Calculations on InAl₂F₉ (indium aluminum fluoride) (P4/mmm) (at 1.5 GPa) with HSE06 hybrid DFT yield a calculated energy gap of 7.13 eV. With MACE-MPA-0 (machine-learned potential), we obtain for Ta₅V₃N₈ (tantalum vanadium nitride) (Fmm2) (+2.25% shear strain between [001] and [100]) an energy difference ΔE with respect to the unstrained lattice of 1.303 meV atom⁻¹ and a shear stress τ of 1.829 GPa. Calculations on akimotoite (MgSiO3) (R-3) (+1.5% biaxial strain in the (0001) plane) with DFT (PBEsol) (remark: without LO-TO splitting) yield an ω_max(Γ) of 757 cm^-1. Experimentally, unstrained MgSiO3 (R-3) has a highest zone-centre phonon of 802 cm⁻¹ (powder, 293 K, Raman spectroscopy). With r2SCAN meta-GGA, we obtain for RuCoSi4 (R-3m) (at 6 GPa) a calculated energy gap of 0.00 eV. With PET-OMAD-S (machine-learned potential), we obtain for Cu₆AlGe (copper aluminum germanide) (Pmm2) a bulk modulus K of 132 GPa. With HSE06@PBE, we obtain for MgO₂ (magnesium oxide) (R3̄m) a calculated minimum direct band gap of 4.476 eV. In experiments on MgO2 (Pa-3), the optical gap is 4.41 eV (nanostructure, UV-Vis absorption). With DFT (PBEsol), we obtain for TaAl5 (R-3c) (+0.75% uniaxial strain along [0001]) a mean atomic volume of 16.0 Å3/atom. With WC, we obtain for ordered Ga₀.₅Al₀.₅N (Pmn2₁) an electron band mass of 0.24 m₀. With DFT (PBE), we obtain for ordered HgS₀.₂₅Se₀.₂₅Te₀.₅ (P3m1) (+2.4% uniaxial strain along [0001], other dimensions held) an energy difference ΔE with respect to the unstrained lattice of 3.847 meV atom⁻¹ and a uniaxial tensile stress (negative in compression) of 1.548 GPa. Calculations on SiWO₅ (I4mm) (at 5 GPa) with DFT (PBEsol) yield a length of lattice vector a of 4.901 Å, a cell length c of 8.378 Å, a density of 4.817 g/cm^3, a mean NN distance of 1.705 Å, a shortest Si nearest-neighbour distance of 1.682 Å and a distance from silicon to the furthest atom in its first coordination sphere of 1.701 Å. Calculations on Li₂CuTeS₃I (Cm) with PBE0 yield a calculated energy gap of 2.76 eV. With DFT-LDA, we obtain for ordered MoS₁.₅Se₀.₅ (C2/m) (+1.6% biaxial strain in the (100) plane, other dimensions held) an orientationally averaged effective hole mass (harmonic average) of 0.706 m₀. With DFT (PBE), we obtain for Ta₉Co₂S₆ (tantalum cobalt sulfide) (P6̄2m) (-1.5% biaxial strain in the (0001) plane) a mean atomic volume of 17.7 Å3/atom. Calculations on Sr₂HfRuO₆ (strontium hafnium ruthenium oxide) (P4/mcc) with DFT-LDA yield a mean atomic volume of 12.4 Å3/atom. With PBEsol+D3, we obtain for cubic InN a mean atomic volume of 15.2 Å3/atom. Measurements on InN (P63mc) find a volume of 15.39 Å³/atom (diffraction). With DFT-LDA, we obtain for a sheet of MoO3 a conduction band minimum below the vacuum level of 7.13 eV.